In the lab, Cu5As2 (Ibam) shows a volume of 13.57 Å³/atom (diffraction). DFT (r2SCAN) gives Cu₅As₂ [Ibam] a V/N of 13.4 Å³/atom.
Experimentally, OsSi (P213) has a volume of 13.22 Å³/atom (diffraction). DFT (r2SCAN) predicts that OsSi [Pm-3m] has a V/N of 12.7 Å³/atom.